Computed values

| Formula | Symmetry | Case | lab value | Theory | Remark | Highest Γ-point phonon frequency [cm-1] |
|---|---|---|---|---|---|---|
| monoclinic ordered Sn₀.₂₅Si₀.₂₅Ge₀.₅O₂ | P2/m | +3.38% [001]/[010] shear strain | - | PET-MAD-S 1.6 (machine-learned potential) | without LO-TO splitting | 873 |
| 4H-carborundum | P6₃mc | (0001) in-plane biaxial strain of -2.4% | unstrained SiC (3-layer polytype, F-43m): highest zone-centre phonon = 795 cm⁻¹ (Raman) | PET-OMAD-S+D3(BJ) (machine-learned potential) | without LO-TO splitting | 949 |
| tetragonal ordered AlP₀.₇₅As₀.₂₅ | P-4m2 | - | - | DFT (PBE) | without LO-TO splitting | 451 |
| rhombohedral indium(II) sulfide | R3m | - | InS (Pnnm): highest zone-centre phonon = 317.6 cm⁻¹ (single crystal, 300 K, Raman scattering) | PBE+D3(BJ) | without LO-TO splitting | 290 |
| Hg3ZnSSe3 | R3m | - | - | PET-OMat-S (machine-learned potential) | without LO-TO splitting | 251 |
| elpasolite caesium silver bismuth chloride | - | - | highest zone-centre phonon = 280 cm⁻¹ (single crystal, Raman spectroscopy at 532 nm) | MACE-MPA-0 (machine-learned potential) | without LO-TO splitting | 259 |
| orthorhombic Ag₂PdO₂ | Immm | under 4 GPa | - | WC | without LO-TO splitting | 488 |
| tetragonal MoNbN₂ | P4/mmm | - | - | PET-MAD-S 1.6 (machine-learned potential) | without LO-TO splitting | 367 |
| half-Heusler NbFeBi | - | - | - | PET-OMat-S (machine-learned potential) | without LO-TO splitting | 243 |
| ScAlN2 | P3m1 | on the lattice of ScGaN2 | - | DFT (PBEsol) | without LO-TO splitting | 636 |
| orthorhombic In₂AlAs₃ | Imm2 | in the unit cell of In₂GaAs₃ | - | PET-OMat-S (machine-learned potential) | without LO-TO splitting | 324 |
| InPbS2 | P4/mmm | - | - | MACE-MPA-0 (machine-learned potential) | without LO-TO splitting | 145 |